M'-DyO4Ta, (010) plane strained biaxially by +2%, remaining dimensions unchanged; PBEsol; largest spin moment on one atom: 4.840 μB; energy relative to the unstrained cell: 11.77 meV/atom; mean in-plane stress, positive in tension: 7.833 GPa
ordered InP0.5Sb0.5 in P3m1, (0001) plane strained biaxially by +1%; LDA; strain normal to the (0001) plane: -0.547 %
PdTe2 in Pa-3, at a pressure of 4 GPa; PBE; volume: 23.8 Å³ per atom [observed: PdTe2 (P-3m1) at ambient pressure: volume = 23.90 Å³/atom (113 K, diffraction)]
InGaPAs in P-4m2, +1.5% biaxial strain in the (001) plane; LAK; calculated band gap: 0.92 eV